We ran PBEsol on AlIn3Sb4 (Pmm2) (-1.5% (100) biaxial strain) and found that its energy relative to the unstrained cell is 4.817 meV/atom and its mean in-plane stress, positive in tension is -1.374 GPa.
When PtS (P42/mmc) (+1.5% biaxial strain in the (100) plane) is calculated with rev-vdW-DF2, the volume is 19 Å³ per atom. In experiments on unstrained PtS (P42/mmc), the volume is 18.36 Å³/atom (diffraction).
When Sb4S3Te3 (C2/m) is calculated with MACE-MPA-0+D3(BJ) (machine-learned potential), the bulk modulus is 28 GPa.
When GeTiO3 (Amm2) is calculated with LDA, the formation energy is -2.5 eV per atom.
When ScInN2 (P4/mmm) is calculated with PET-OMAD-S (machine-learned potential), the lowest optical phonon at the zone centre (negative if imaginary) is 155.1 cm⁻¹.
When HgMgS2 (R3m) is calculated with PBE+D3, the lowest optical phonon at the zone centre (negative if imaginary) is 49.49 cm⁻¹.
When Bi2LiKO6 (R32) (-3% axial strain in the [1-100] direction) is calculated with CHGNet 0.3.0+D3(BJ) (machine-learned potential), the energy relative to the unstrained cell is 1.007 meV/atom and the uniaxial stress, positive in tension is -3.340 GPa.
When Y2TeO6 (R-3) is calculated with PBEsol, the density is 4.318 g/cm³, the mean distance to the nearest neighbour is 1.982 Å, the lattice constant a is 5.964 Å, the lattice constant c is 15.04 Å and the mean distance from the Y site to its 3 nearest neighbours is 2.159 Å.
When ReSnSSe3 (P3m1) (-2% (0001) biaxial strain) is calculated with PBE+D3(BJ), the lattice constant a is 3.444 Å, the lattice constant c is 12.35 Å, the density is 7.511 g/cm³, the mean distance to the nearest neighbour is 2.584 Å, the shortest distance from S to its first shell of neighbours is 2.416 Å and the longest distance from S to its first shell of neighbours is 2.416 Å.
When Ni2PAs (Amm2) (Amm2 site ordering, fraction of unlike pairs = 50%) is calculated with PBE, the density of states within about 0.4 eV of the Fermi level is 0.530 states/eV per atom.
We ran HSE06@PBE on diamond (carbon) and found that its computed smallest direct gap is 6.912 eV. In experiments on it, the smallest direct gap is 7.3 eV (diamond, Γ25'v to Γ15c).
We ran GFN1-xTB (tight binding) on GeSi2N4 (Pm) (-3% axial strain in the [100] direction) and found that its hole mass (harmonic mean over directions) is 2.189 m_e, its energy relative to the unstrained cell is 4.822 meV/atom and its uniaxial stress, positive in tension is -4.160 GPa.
We ran rev-vdW-DF2 on boron nitride (P-6m2) and found that its lattice constant a is 2.511 Å, its lattice constant c is 6.477 Å, its density is 2.331 g/cm³, its mean distance to the nearest neighbour is 1.449 Å, its shortest distance from N to its first shell of neighbours is 1.449 Å and its longest distance from N to its first shell of neighbours is 1.449 Å. As measured, BN (P-6m2) has a = 2.504, c = 6.661 Å (α, hexagonal). As measured, BN (cubic, F-43m) has a density of 3.48 g/cm³ (theoretical full density).
When MoSTe (R3m) (-1.2% (0001) biaxial strain) is calculated with PBE+D3(BJ), the lowest optical phonon at the zone centre (negative if imaginary) is 162.0 cm⁻¹.
We ran PBE on LFP (Fdd2) (antiferromagnetic order between adjacent (001) planes) and found that its lattice constant a is 5.666 Å, its lattice constant b is 11.28 Å, its lattice constant c is 9.343 Å, its density is 3.510 g/cm³ and its mean distance to the nearest neighbour is 1.706 Å. Experimentally, LiFePO4 (Pnma) has a density of 3.44 g/cm³.
When AlRu2Mo (Fm-3m) is calculated with r2SCAN+rVV10, the formation energy is -0.3 eV per atom.